DFT results

## Cd2HgTe3 (space group Cmc21), (100) slab, 13.8 Å thick film
PBEsol results
ionization energy: 5.14 eV

## CdHg2Zn2Se5 (space group I-4m2), (100) surface, 4.2 Å film
HISS results
computed E_gap: 2.62 eV

## CGaMo2 MAX phase (space group P63/mmc), Ta atom occupying a Mo lattice site, substituted fraction x = 1/16
HSE06 results
energy of substitution: -0.94 eV

## Ag5Sn (space group Cmmm), (010) surface, 18.1 Å film
r²SCAN results
average nearest-neighbour interatomic distance: 2.903 Å
slab thickness between the outermost nuclei: 16.13 Å
shortest interatomic contact: 2.875 Å

## CsB3H8 (space group Cmcm)
PBEsol results
lattice parameter along the a axis: 7.216 Å
unit-cell edge length b: 8.470 Å
c: 8.736 Å

## Ge2SbTe4 (space group C2/m), (110) slab, 11.6 Å thick film
PBEsol results
N(E) within ~0.2 eV of E_F: 0.364 states/eV per atom

## Co2RbSe2 (space group I4/mmm)
r²SCAN results
remark: doubtful: it relaxed to a cell whose proportions differ from the given one's by over 8%
N(E) within ~0.4 eV of E_F: 0.481 states/eV per atom
near-E_F spin polarization: -59.71 %
maximum atom-resolved spin moment: 2.235 Bohr magnetons
experimental value: ordered moment 0.59 μB (single crystal, for Co, SQUID-VSM magnetisation)

## Ag6Au5Ga (space group Immm), (001) slab, 6.0 Å thick film
r²SCAN results
work function φ: 4.55 eV

## La3ScTe6Y2 (space group P-1), I atom occupying a Te lattice site (next to 3 La, 1 Sc and 2 Y), substituted fraction x = 1/18
LDA results
N(E) within ~0.4 eV of E_F: 0.653 states/eV per atom

## CuGaPt2 (space group I4/mmm), (100) slab, 4.0 Å thick film
HSE06 results
computed E_gap: 0.00 eV

## AlMg3Pt2Y3 (space group P-62m)
PBEsol results
lowest ω_opt(Γ) (< 0 if imaginary): 74.58 cm⁻¹

## C2Ge3SiSn2 (space group Pm)
PET-OMat-S (machine-learned potential) results
ΔH_f: 0.55 eV atom⁻¹

## Bi2Mg2Sr (space group C2/m), (100) slab, 9.8 Å thick film
WC results
work function φ: 3.95 eV

## Ga2Sc3Zn7 (space group C2/m)
HSE06 results
computed E_gap: 0.00 eV

## Ni2P2Ta (space group P-3m1), (10-11) slab, 13.8 Å thick film
optB86b-vdW results
remark: doubtful: it includes the strain energy of another functional's geometry
surface formation energy: 1.32 J/m2

## orthorhombic P2W, Se atom occupying a W lattice site, substituted fraction x = 1/12
mBEEF results
N(E) within ~0.4 eV of E_F: 0.177 states/eV per atom

## HfNTa (space group P4/nmm)
r²SCAN results
N(E) within ~0.4 eV of E_F: 0.416 states/eV per atom

## Hg2ZnCd3S2Se4 (space group P1)
HSE06 results
computed E_gap: 1.14 eV

## GeSi7Ti6Zr2 (space group Cm), neutral Ti vacancy defect (site 4 of 5), pure-element reservoirs, 32-atom supercell
r²SCAN results
energy of formation: 3.37 eV

## La2MoO12Te3 (space group Pnma), Sb atom occupying a Te lattice site (6-fold site), substituted fraction x = 1/12
PBEsol results
computed width of the largest electronic gap close to E_F: 2.066 eV
computed electronic gap between occupied and empty levels: 0.487 eV

## Ta2WCu (space group P4/mmm)
EAM (force field) results
remark: doubtful: it relaxed to a cell whose proportions differ from the given one's by over 8%
elastic tensor component C44: 96.94 GPa
VRH Poisson's ratio: 0.309
aggregate compressional wave velocity V_P: 4.045 km s⁻¹
transverse acoustic velocity v_T in polycrystalline form: 2.125 km s⁻¹
elastic Debye temperature θ_D: 281.5 K

## CoO6RuSr3 (space group R-3c)
r²SCAN results
maximum atom-resolved spin moment: 2.632 Bohr magnetons

## Hf2S (space group P-3m1), (11-20) surface, 6.8 Å film
HISS+SOC results
N(E) within ~0.2 eV of E_F: 0.360 states/eV per atom

## LiN12Na3 (space group C2/m)
rMGGAC results
computed E_gap: 4.69 eV

## BiBrPo (space group P3m1)
MS0 results
electron band mass: 0.13 m₀

## CrFe4Rh (space group F-43m), neutral Fe vacancy defect, pure-element reservoirs, 24-atom supercell
r²SCAN results
remark: doubtful
energy of formation: 1.32 eV

## CoMoRuTi3 (space group P4mm), Fe atom occupying a Mo lattice site, substituted fraction x = 1/4
PBEsol results
N(E) within ~0.4 eV of E_F: 0.707 states/eV per atom

## Br4RbSTa (space group C2), neutral native Rb interstitial, pure-element reservoirs, 28-atom supercell
optB88-vdW results
remark: doubtful: it includes the strain energy of another functional's geometry
energy of formation: -0.91 eV

## orthorhombic CuGeO3, B atom occupying a Ge lattice site, substituted fraction x = 1/8
r2SCAN+rVV10 results
remark: not the ground state
net spin magnetisation per cell: 7 Bohr magnetons
maximum atom-resolved spin moment: 0.663 Bohr magnetons

## delta-Pd2Al3 (space group P-3m1), Ge substituting for Pd, 3.57% Ge
rev-vdW-DF2 results
N(E) within ~0.4 eV of E_F: 0.221 states/eV per atom

## BaGa2Ir (space group P63/mmc), Zn atom occupying a Ga lattice site, substituted fraction x = 1/16
r²SCAN results
lattice parameter along the a axis: 4.312 Å
c: 11.77 Å
doped-site bond distance d_avg, averaged over the 6 nearest neighbours: 2.627 Å
relative variation of the volume per atom: -0.069 %

## Ir3Rh (space group I4/mmm), (100) slab, 3.8 Å thick film
r²SCAN results
work function φ: 5.56 eV